Simulation summary

| crystal | space group | functional | volume [Å³ per atom] | measured |
|---|---|---|---|---|
| hexagonal KNO3 | No. 186 | r2SCAN | 15.6 | KNO3 (R3m): volume 15.53 Å³/atom (298 K, diffraction) |
| orthorhombic SbSeI | No. 62 | PBE+D3 | 30.8 | volume 31.15 Å³/atom (diffraction) |
| trigonal Sr4H4I3Br | No. 156 | r²SCAN+rVV10 | 29.3 | - |
| orthorhombic YPaAl2C3 | No. 31 | r2SCAN | 14.4 | - |
| cubic Li2CaHg | No. 225 | r²SCAN+rVV10 | 20.9 | - |
| tetragonal Cs2AgBiI6 | No. 87 | r²SCAN+rVV10 | 42.8 | - |
| ZnBe(CN2)2 | C222 | rev-vdW-DF2 | 11.2 | - |
| hexagonal K3BaBiTe | No. 187 | r²SCAN+rVV10 | 38.5 | - |
| tetragonal RbAlTe2 | No. 140 | r²SCAN+rVV10 | 34.0 | - |
| rhombohedral LiSbTe2 | No. 166 | r2SCAN | 28.7 | - |
| orthorhombic CsBr3 | No. 62 | r²SCAN+rVV10 | 37.9 | - |
| hexagonal CaZnNI | No. 186 | r2SCAN | 20.1 | - |
| cubic PtPbBi | No. 216 | r²SCAN+rVV10 | 25.6 | - |
| rhombohedral Li3GeS3 | No. 148 | r²SCAN+rVV10 | 18.2 | - |
| tetragonal LiZrIn2 | No. 123 | r2SCAN | 20.1 | - |
| rhombohedral Hg3ZrTe2Br6 | No. 166 | r²SCAN+rVV10 | 33.7 | - |
| trigonal Mg3Cd2N | No. 164 | r2SCAN | 18.1 | - |
| tetragonal ThRh2B2 | No. 139 | r2SCAN | 14.6 | - |
| orthorhombic LuSeF | No. 59 | r²SCAN+D4 | 22.9 | - |
| rhombohedral KC4N3 | No. 167 | r2SCAN | 16.6 | - |
| GeH3AsO6 | P63 | r²SCAN+rVV10 | 8.7 | - |
| PbNbSe2 | P-6m2 | r²SCAN+rVV10 | 22.9 | - |
| monoclinic Li3NiUO5 | No. 8 | r2SCAN | 10.1 | - |
| orthorhombic HfTiTc | No. 63 | r2SCAN | 17.4 | - |
| tetragonal SrMgHg2 | No. 123 | r2SCAN | 25.4 | - |
| CaHgCl4 | P21/c | r²SCAN+rVV10 | 27.1 | - |
| orthorhombic PbHfO3 | No. 46 | r2SCAN | 14.2 | PbHfO3 (Pbam): volume 14.10 Å³/atom (100 K, diffraction) |
| hexagonal ordered Sr0.5Ca0.5AlGe | No. 187 | PBEsol | 23.2 | - |
| tetragonal LiRhF4 | No. 109 | r2SCAN | 10.9 | - |
| orthorhombic Li2IrCu | No. 47 | r2SCAN | 12.6 | - |
| monoclinic RbCl5 | No. 8 | r²SCAN+rVV10 | 30.1 | - |
| monoclinic CuSe3Cl | No. 12 | r²SCAN+rVV10 | 25.5 | - |